9R Li in R-3m; BLYP (remark: without LO-TO splitting); highest zone-center phonon frequency 278 cm-1
PtNi3 in P2/m; PBE; volume 12.5 Å³/atom
rhombohedral YSc3O6 (yttrium scandium oxide) in R3, +4.5% (11-20) biaxial strain; PBE; lattice constant c 15.13 Å; density 4.040 g/cm³; mean distance to the nearest neighbour 2.102 Å; shortest distance from O to its first shell of neighbours 2.060 Å; longest distance from O to its first shell of neighbours 2.461 Å; strain normal to the (11-20) plane -3.841 %
CaCu3Ti4O12 in Im-3, +1.5% biaxial strain in the (001) plane, other dimensions held; PBE; largest spin moment on one atom 0.559 μB; energy relative to the unstrained cell 6.341 meV/atom; mean in-plane stress, positive in tension 6.762 GPa; vs experiment: CaCu3Ti4O12 (Im-3): ordered moment = 0.796 μB (for Cu, at 2 K, by neutron diffraction, on a single crystal)
TiS in P63/mmc, +1.5% biaxial strain in the (0001) plane; PW91; density of states within about 0.2 eV of the Fermi level 0.650 states/eV per atom; mean Fermi velocity 2.781 10⁵ m/s
TiPt3Si3Ge in Pm, +2% uniaxial strain along [010], other dimensions held; PBE; density of states within about 0.2 eV of the Fermi level 0.546 states/eV per atom
tetragonal In1 Nb1 O8 Si2 in I-4m2; vdW-DF-C09; formation energy -2.60 eV/atom
orthorhombic ordered Ge0.25Si0.75O2 in Cmmm, (010)-plane biaxial strain: +3%, cell clamped out of plane; PET-MAD-S 1.6 (machine-learned potential); lowest optical phonon at the zone centre (negative if imaginary) 235.7 cm⁻¹